Computed values

hexagonal CuLa3SiS7 [P63, #173], As-for-S substitution (site 3 of 3), 1 of 28 replaced | HSE06 (remark: doubtful) | calculated widest DOS gap near the Fermi level E_F 1.136 eV
Ba2LaTaO6 [C2/m] | RS-DDH | calculated widest DOS gap near the Fermi level E_F 5.726 eV | calculated E_gap (HOMO-LUMO) 5.726 eV
tetragonal HfO2, vanadium-for-Hf substitution, 6.25% V doping | HSE06 | calculated widest DOS gap near the Fermi level E_F 2.981 eV | calculated E_gap (HOMO-LUMO) 2.981 eV | total spin magnetic moment of the cell 1 Bohr magnetons | maximum local spin moment 0.819 Bohr magnetons; vs measured: undoped HfO2 (monoclinic, P21/c): band gap = 6.0 eV (approximate)
rhombohedral Zn3CdSe2Te2 [R3m, #160] | HSE06 | calculated widest DOS gap near the Fermi level E_F 1.463 eV | calculated E_gap (HOMO-LUMO) 1.463 eV
trigonal In6PAs4Sb [P3m1, #156] | PBE0 | calculated widest DOS gap near the Fermi level E_F 0.309 eV | calculated E_gap (HOMO-LUMO) 0.309 eV
monoclinic ordered CdSe0.75Te0.25 [Pm, #6], neutral Se vacancy (site 3 of 3), 32 atoms/cell | r2SCAN+D3(BJ) | calculated widest DOS gap near the Fermi level E_F 1.518 eV | calculated E_gap (HOMO-LUMO) 1.518 eV
trigonal Al2ScN3 [P3m1, #156], neutral Sc-on-Al antisite (site 3 of 4), 48 atoms/cell | HSE06 | calculated widest DOS gap near the Fermi level E_F 4.232 eV | calculated E_gap (HOMO-LUMO) 4.232 eV
CaTi2O4-type Al2MgO4 | TPSSh | calculated widest DOS gap near the Fermi level E_F 6.406 eV | calculated E_gap (HOMO-LUMO) 6.406 eV
tetragonal Mg2SiTe4 [I-42m, #121], neutral Si vacancy, 56 atoms/cell | GW (G0W0 from r2SCAN) | calculated widest DOS gap near the Fermi level E_F 1.940 eV | calculated E_gap (HOMO-LUMO) 1.940 eV
trigonal NiLaO6At [P312, #149], neutral Ar interstitial, 27 atoms/cell | HSE06 | calculated widest DOS gap near the Fermi level E_F 1.361 eV | calculated E_gap (HOMO-LUMO) 1.361 eV
rhombohedral In2Zn2S5 [R3m, #160], Ag-for-Zn substitution (site 1 of 2), 1 of 8 replaced | LDA | calculated widest DOS gap near the Fermi level E_F 0.472 eV | calculated E_gap (HOMO-LUMO) 0.000 eV; vs measured: undoped In2Zn2S5 (IIIa, R3m): band gap = 2.5 eV (300 K, direct, E perpendicular to c, reflection)
rhombohedral ordered BaSe0.5Te0.5 [R-3m, #166], Sb-for-Te substitution, 1 of 7 replaced | PBEsol | calculated widest DOS gap near the Fermi level E_F 1.022 eV | calculated E_gap (HOMO-LUMO) 0.000 eV
monoclinic ZrO2 | DD-RSH-CAM | calculated widest DOS gap near the Fermi level E_F 6.304 eV | calculated E_gap (HOMO-LUMO) 6.304 eV; vs measured: band gap = 5.3 eV
rhombohedral SnPb3S3Se [R3m, #160], neutral S-on-Se antisite, 32 atoms/cell | HISS (remark: doubtful: the cells may differ in a second way, such as a distortion that only some of them made, so their differences needn't come from the stated change) | calculated widest DOS gap near the Fermi level E_F 0.782 eV | calculated E_gap (HOMO-LUMO) 0.782 eV
tetragonal Al4CN2O [I-42m, #121] | HSE06 | calculated widest DOS gap near the Fermi level E_F 3.019 eV | calculated E_gap (HOMO-LUMO) 3.019 eV
ordered In0.25Ga0.75Se, neutral Se vacancy (site 2 of 4) in a sheet, 32 atoms/cell | r2SCAN+rVV10 | calculated widest DOS gap near the Fermi level E_F 1.153 eV | calculated E_gap (HOMO-LUMO) 1.153 eV